DFT results

Formula  Space group  System  Theory  Remark  Result  experiment
C2NZr3  P-3m1  -  LDA  -  total magnetic moment per atom 0.00 μ_B/atom  -
Bi2Cs2O5  Imma  (130) surface plane  r2SCAN  perhaps lowered by a distortion  E_surf 0.27 J/m^2  -
zinc iodate (Zn(IO3)2)  P21  -  HSE06  -  theoretical energy gap 4.92 eV  optical gap = 3.9 eV (at room temperature, by optical absorption)
As5Ba2In5  Pnma  -  r2SCAN+rVV10  -  Wulff shape elongation 1.12; flatness of the equilibrium crystal shape 1.02; fractional area of the dominant set of symmetry-equivalent faces on the Wulff polyhedron 39 %; surface energy weighted by Wulff facet area fractions 0.651 J/m^2; formation energy of a 5 nm nanoparticle -0.586 eV atom⁻¹; sphericity Ψ of the equilibrium particle shape 0.92  -
BiNO5Sr  Cmcm  (150) surface plane  r2SCAN  -  E_surf 0.51 J/m^2  -
Se3SiTl2  P-1  -  r2SCAN  -  total magnetic moment per atom 0.00 μ_B/atom  -
Sc3Se  Cmcm  (023) surface plane  r2SCAN  -  E_surf 1.13 J/m^2  -
A15 IrNb3  -  (221) surface plane  r2SCAN  -  WF 3.85 eV  -
monoclinic gallium telluride  -  -  an optimally tuned hybrid with spin-orbit coupling  -  theoretical energy gap 1.83 eV  band gap = 1.65 eV (room-temperature photoluminescence peak)
CaPdPb  Pnma  (101) surface  r2SCAN+rVV10  -  WF 3.23 eV  -
Bi2MnZr6  P-62m  -  r2SCAN  -  theoretical energy gap 0.00 eV  -
Zr9W4B  P63/mmc  -  r2SCAN  -  volume per atom 19.9 A^3/atom  -
Sn8IrW7O32  P1  -  r2SCAN  -  bulk modulus B0 73 GPa  -
MoSb4Zr  Cm  (001) surface plane, sites: 1  RPA, on RPBE's structures  -  adsorption energy ΔE_ads of H at the random-phase approximation (RPA) level -0.11 eV; CO adsorption energy E_ads calculated within the random-phase approximation (RPA) -0.95 eV; adsorption energy difference (H minus CO) in the random phase approximation 0.85 eV  -
distorted infinite-layer CaFeO2  -  -  r2SCAN  -  ρ 4.26 g/cm3; energy above the convex hull of competing phases 75 meV per atom; cohesive energy 5.39 eV atom⁻¹  -
defect chalcopyrite zinc thiogallate  I-4  -  r2SCAN  -  theoretical energy gap 2.91 eV  -
wolframite-type magnesium molybdate  -  Li at an interstitial site (Li_{i})  the study of a defect (r2SCAN, against HSE06's band edges, with one trapped carrier's self-interaction removed)  -  E_form (mid-gap Fermi level, growth conditions favoring the defect) -0.50 eV; formation energy of the interstitial with the Fermi level at midgap, referenced to the pure element -3.04 eV  -
N4ScTi3  Cmmm  -  r2SCAN  -  αV/3 at 300 K (r2SCAN, full QHA) 7.6 ×10⁻⁶ K⁻¹; fraction of the positive contribution to thermal expansion canceled by modes with negative Grüneisen parameters at 300 K (r2SCAN) 0.00 %  -
Heusler Co2NbAl  Fm-3m  (110) surface  r2SCAN  -  E_surf 2.64 J/m^2  -
Br6Cs4Tl  P4/mnc  -  r2SCAN+rVV10  -  splitting between the lowest and next conduction bands at the conduction band minimum 0.16 eV; minimum VB1–VB2 splitting over states near the VBM 0.00 eV; hole effective mass in the lightest direction 0.53 m0; hole effective mass in the heaviest direction 6.80 m0; splitting between the spin-up and spin-down valence band maxima 0.00 eV; VB1–VB2 splitting at the VBM 0.15 eV  -
Al2AsSb  I-42d  (103) surface plane  r2SCAN+rVV10  -  E_surf 1.01 J/m^2  -
Ba3Ir2O7  I4/mmm  -  r2SCAN  -  shear modulus 61 GPa; Young's modulus (Y) 161 GPa  -
CdCuGaS3  Cm  -  HSE06  -  theoretical energy gap 1.46 eV  -
BaMgO7Te2  Ama2  -  HSE06+D3  -  theoretical minimum direct energy gap 4.11 eV; theoretical band gap with SOC 4.09 eV; ρ 5.85 g/cm3; energy above the convex hull of competing phases -11 meV per atom  -